Computed values

With GGA-PBEsol, we obtain for Ga3AlP2As2 (Pmm2) a lowest zone-center optical phonon frequency (negative if imaginary) of 68.03 cm^-1.

In experiments on unstrained HgSe (F-43m), the volume is 28.07 Å³/atom (diffraction). With r²SCAN, we obtain for HgSe (P3221) (-2.25% uniaxial strain along [1-100]) an average volume per atom of 27.6 Å³ per atom.

Calculations on monoclinic K$_{2}$ZnCdSTe$_{2}$ (Cm, no. 8) with r2SCAN+D4 yield a hole eff. mass (directional harmonic avg.) of 0.523 m_0.

Calculations on rhombohedral In$_{2}$Al$_{3}$N$_{5}$ (R3m, no. 160) (ε$_{biax}$ = -1% in the (0001) plane) with GGA-PBEsol (remark: without LO-TO splitting) yield an ω$_{max}$(Γ) of 830 cm^-1.

In experiments on unstrained BaO (Fm-3m), the highest zone-centre phonon is 146 cm⁻¹ (infrared TO mode). With SG4, we obtain for NiAs-type BaO (P63/mmc) (+1.2% uniaxial strain along [1-100]) (remark: without LO-TO splitting) an ω$_{max}$(Γ) of 424 cm^-1.

Calculations on trigonal TaNb$_{5}$S$_{6}$ (P-31m, no. 162) (ε$_{biax}$ = +1% in the (0001) plane) with TM yield an average volume per atom of 15.5 Å³ per atom.

Calculations on Ba3La3YO9 (R3) with GGA-PBEsol yield a relative permittivity ε$_{r}$ (electronic contribution, averaged over directions) of 4.317, a static refractive index n(0) averaged over directions of 2.078 and an extraordinary minus ordinary refractive index of 0.001.

With PET-OMAD-S (machine-learned potential), we obtain for tetragonal Hf$_{2}$PdPt$_{3}$ (P4mm, no. 99) a ΔH$_{f}$ of -0.99 eV/atom.

With GGA-PBEsol, we obtain for orthorhombic Si$_{3}$Al$_{5}$ (Cmmm, no. 65) a ΔH$_{f}$ of 0.11 eV/atom.

With HSE, we obtain for rhombohedral InFeB$_{2}$O$_{6}$ (R-3, no. 148) (+2% uniaxial deformation along [11-20]) (remark: not the ground state) an average volume per atom of 9.8 Å³ per atom.

With GGA-PBEsol, we obtain for orthorhombic Cd$_{4}$SnSe$_{5}$ (Imm2, no. 44) a lowest zone-center optical phonon frequency (negative if imaginary) of 12.45 cm^-1.

With GGA-PBEsol, we obtain for PtN2 (Pa-3) (-0.75% uniaxial strain along [001]) a lowest zone-center optical phonon frequency (negative if imaginary) of 180.5 cm^-1, a relative permittivity ε$_{r}$ (electronic contribution, averaged over directions) of 17.99 and a static refractive index n(0) averaged over directions of 4.241.

Calculations on RuPb4P4 (P1) with HSE yield a ΔH$_{f}$ of 0.05 eV/atom.

Calculations on monoclinic Pt$_{3}$S$_{2}$O$_{2}$Te$_{2}$ (Cm, no. 8) with HSE (remark: doubtful: it relaxed to a cell whose proportions differ from the given one's by over 8%) yield a calculated energy gap of 0.61 eV.

With PET-OMat-S+D3(BJ) (machine-learned potential), we obtain for tetragonal Be$_{2}$CdHgS$_{4}$ (I-4, no. 82) a lowest zone-center optical phonon frequency (negative if imaginary) of 58.46 cm^-1, an average κ$_{L}$ at 300 K of 3.766 W m-1 K-1, a lattice thermal conductivity κ$_{⊥}$ (normal to c) at 300 K of 4.051 W m-1 K-1, a lattice thermal conductivity parallel to c (300 K) of 3.196 W m-1 K-1 and an average lattice thermal conductivity of the isotopically pure crystal at 300 K of 3.836 W m-1 K-1.

Calculations on tetragonal manganese aluminum germanide (I4mm, no. 107) (fixed MnAlSi cell) with r²SCAN yield a lowest zone-center optical phonon frequency (negative if imaginary) of 263.8 cm^-1.

Calculations on monoclinic AgCuBi (C2/m, no. 12) with r²SCAN yield an average Cu-site bond length (8 nearest neighbors) of 2.745 Å.

With r²SCAN, we obtain for orthorhombic Tl$_{2}$H$_{2}$IBr$_{3}$ (Fmm2, no. 42) an electron band mass of 0.32 m_0.

Calculations on orthorhombic In$_{2}$GaBAs$_{4}$ (Pmm2, no. 25) with LDA yield a calculated energy gap of 0.00 eV.

Calculations on hexagonal KLaO$_{2}$ (P6$_{3}$/mmc, no. 194) with r2SCAN+D3(BJ)-ATM yield a calculated smallest direct gap of 4.286 eV.

With PET-MAD-S 1.6 (machine-learned potential), we obtain for orthorhombic SnSbSe (Pmn2$_{1}$, no. 31) an average volume per atom of 30.9 Å³ per atom.

Calculations on orthorhombic MgVO$_{3}$ (Cmcm, no. 63) (-3% uniaxial deformation along [001], cell otherwise fixed) with HSE yield a lowest zone-center optical phonon frequency (negative if imaginary) of 91.72 cm^-1.

Calculations on rhombohedral CdGaSbTe (R3m, no. 160) with LDA yield a ΔH$_{f}$ of -0.21 eV/atom.

With GGA-PBEsol, we obtain for RbLaTl2Br6 (R3) a calculated energy gap of 3.31 eV.